cubic cesium lead trichloride
functional: HSE06@PBE
computed energy band gap: 2.53 eV

wurtzite magnesium telluride(10-10) slab in P6₃mc, 7.9 Å film
functional: PBEsol
computed energy band gap: 2.48 eV
experiment: bulk MgTe (β, wurtzite, P63mc): band gap = 3.49 eV (direct)

paratellurite (tellurium dioxide)
functional: HSE06
computed energy band gap: 4.15 eV
experiment: optical gap = 3.75 eV (α)

zinc-blende SnC in F-43m, (110) surface, 3.6 Å film, hydrogen-capped
functional: HSE06+D3(BJ)
computed energy band gap: 3.96 eV

diamond cubic silicon(110) slab in Fd-3m, 5.8 Å film, hydrogen-capped
functional: PBEsol
computed energy band gap: 1.40 eV
experiment: bulk Si (diamond structure, Fd-3m): band gap = 1.12 eV

Al3AsSb2 in Imm2, (010) surface, 6.4 Å film
functional: PBE+D3(BJ)
computed energy band gap: 0.23 eV

GeSiO₄ in C222₁
functional: PBEsol+U
computed energy band gap: 4.04 eV

wurtzite indium(III) nitride
functional: PBE+D3
computed energy band gap: 0.00 eV
experiment: band gap = 0.7 eV (photoluminescence)